First-principles data

Sc2Co3Al (P63/mmc); r2SCAN; calculated electronic band gap 0.0 eV
MoAl2 (Cmcm, orthorhombic), (0 0 1) face, 5.5 Å slab; LDA; calculated electronic band gap 0.0 eV [observed: bulk MoAl2 (phase not stated): band gap 0 eV (metallic, no gap)]
CaRuP (P4/nmm, tetragonal), (1 0 0) face, 12.1 Å slab; HSE06; calculated electronic band gap 0.0 eV
AsP (P21/m), sheet, 1 layer; r2SCAN+D3(BJ); calculated electronic band gap 1.8 eV [observed: bulk AsP (alloy, Cmce): band gap 0.23 eV (FTIR absorption)]
TiV2Mn (Immm), (100) surface, 5.8 Å film; BEEF-vdW; calculated electronic band gap 0.0 eV
Cd3Zn2S5 (C2, monoclinic); r2SCAN+D4; calculated electronic band gap 1.9 eV
LaRhNiAl2 (P4/nmm, tetragonal), (1 0 0) face, 6.4 Å slab; r2SCAN+rVV10; calculated electronic band gap 0.0 eV
Lu4Te3S2O2 (C2, monoclinic); B1WC; calculated electronic band gap 1.8 eV
InGa2Al2P5 (Cm, monoclinic); HSE06; calculated electronic band gap 2.2 eV
VCo3Ni4 (I4/mmm, tetragonal), (1 0 0) face, 5.2 Å slab; r2SCAN (remark: doubtful); calculated electronic band gap 0.0 eV
Sc7Ge2Te2 (Imm2, orthorhombic), (0 1 0) face, 20.6 Å slab; r2SCAN+rVV10; calculated electronic band gap 0.0 eV
Rh3In (P63/mmc, hexagonal); SCAN+rVV10; calculated electronic band gap 0.0 eV